Calculated properties

| Formula | Symmetry | Functional | Result | experiment |
|---|---|---|---|---|
| rhombohedral Al<sub>9</sub>Sr<sub>5</sub> | No. 166 | r²SCAN | average volume per atom 25.2 A^3/atom | volume 25.47 Å³/atom (diffraction) |
| NaAlCrF6 | Imma | HSE06 | calculated band-gap energy 3.92 eV | - |
| orthorhombic ZnRh<sub>6</sub>Y<sub>5</sub> | No. 71 | r²SCAN | main component V<sub>zz</sub> of the EFG tensor at Zn 1.31 ×10²¹ V/m²; η of the EFG at Zn 0.41; Zn quadrupolar coupling constant C<sub>Q</sub> (absolute value) 3.86 MHz; max. NQR freq. (Zn) 1.12 MHz | - |
| orthorhombic In<sub>4</sub>AuSr | No. 51 | r²SCAN | width of the photon-energy range with hyperbolic dispersion 0.00 eV; mean imaginary part of the interband dielectric function from 800 to 2500 nm 56 | - |